{"formula": "β-NiH", "xc": "DFT (PBEsol)", "remark": "without LO-TO splitting", "highest Γ-point phonon frequency [1/cm]": 612}
{"formula": "Pb3Ge2Se5", "sg": "R-3m, no. 166", "xc": "DFT (PBEsol)", "lattice parameter a [Å]": 4.143, "unit cell dimension c [Å]": 51.36, "density [g/cm^3]": 7.579, "mean nearest-neighbour (NN) spacing [Å]": 2.903, "shortest Se–X distance (X in the first shell) [Å]": 2.823, "d_max from Se to its first coordination shell [Å]": 3.030}
{"formula": "Ge2Sc2Te5", "sg": "P-3m1, no. 164", "case": "uniaxially strained by +1% along [1-100]", "xc": "DFT-LDA", "remark": "doubtful", "electron effective mass m* [m_0]": 0.42}
{"formula": "FeCoNi2", "sg": "R3m, no. 160", "xc": "MEAM (force field)", "V/N [Å³ per atom]": 11.3}
{"formula": "CsKH2F4", "sg": "I422", "xc": "HSE06@PBE", "calculated bandgap energy [eV]": 8.62}
{"formula": "PtBi", "sg": "P63/mmc, no. 194", "case": "at the lattice parameters of PtSb", "xc": "PET-OMAD-S (machine-learned potential)", "remark": "without LO-TO splitting", "highest Γ-point phonon frequency [1/cm]": 182}
{"formula": "LiBS2", "sg": "I-42d, no. 122", "xc": "PET-OMat-S+D3(BJ) (machine-learned potential)", "polycrystalline shear modulus in the Voigt-Reuss-Hill approximation [GPa]": 37.17, "VRH-averaged elastic modulus E [GPa]": 95.62, "elastic stiffness c11 [GPa]": 141.7, "elastic stiffness c12 [GPa]": 36.45, "elastic stiffness c13 [GPa]": 60.05, "elastic stiffness c33 [GPa]": 84.96}
{"formula": "TiWSi4", "sg": "Amm2, no. 38", "case": "uniaxially strained by -1% along [100]", "xc": "vdW-DF-C09", "N(E) within ~0.2 eV of EF [states/eV per atom]": 0.560}
{"formula": "GeSb2Se4", "case": "sheet", "xc": "r2SCAN meta-GGA", "remark": "doubtful", "valence band maximum below the vacuum level [eV]": 5.82}
{"formula": "Al2NbRu3", "sg": "P4/mmm, no. 123", "xc": "DFT (PBEsol)", "V/N [Å³ per atom]": 14.0}
{"formula": "Li2HSeCl", "sg": "Imma, no. 74", "xc": "DFT (PBEsol)", "⟨ε∞⟩": 3.020, "directionally averaged long-wavelength refractive index": 1.738}
{"formula": "Co2SSb2O", "sg": "Pm, no. 6", "case": "-1.5% (010) biaxial strain", "xc": "PET-OMAD-S (machine-learned potential)", "elastic strain energy [meV per atom]": 4.625, "mean biaxial stress (tension positive) [GPa]": -3.288}
{"formula": "HfWSbP", "sg": "Imm2", "case": "+1.2% biaxial strain in the (001) plane", "xc": "DFT (PBEsol)", "N(E) within ~0.2 eV of EF [states/eV per atom]": 0.163}
{"formula": "CoPt", "sg": "Pm-3m", "case": "at 6 GPa", "xc": "revPBE", "total magnetic moment per atom [Bohr magnetons per atom]": 1.17, "observed": "CoPt (P4/mmm) at ambient pressure: saturation moment per atom 1.2 μB (magnetization)"}
{"formula": "In10SbP3As6", "sg": "P1, no. 1", "case": "sheared by +4.5% between the [001] and [100] axes", "xc": "SevenNet-l3i5 (machine-learned potential)", "elastic strain energy [meV per atom]": 5.216, "shear stress [GPa]": 1.277}
{"formula": "Pb3ZrTi2O9", "sg": "Cmm2", "xc": "PBE+U", "electron effective mass m* [m_0]": 0.35}